Calculated properties

| crystal | symmetry | system | observed | method | net magnetic moment μ [μB per atom] |
|---|---|---|---|---|---|
| CoPt3 | C2/m | ↑↑↓↓ | Co0.25Pt0.75 (Pm-3m): saturation moment per atom 0.61 μB | SOGGA11 | 0.0 |